First-principles data

tetragonal In5CuSe8 (space group P-42m) | HSE06 | theoretical band gap: 1.12 eV [measured: In5CuSe8 (P-42m): band gap 1.32 eV (film)]
monoclinic HoB12H12 (space group C2/c) | r²SCAN (remark: 4f levels left out) | theoretical band gap: 1.00 eV
tetragonal AuAsTe2 (space group P4/mmm) | HSE06 | theoretical band gap: 0.00 eV
monoclinic Ti2MnSe4 (space group C2/m) | HSE06 | theoretical band gap: 0.78 eV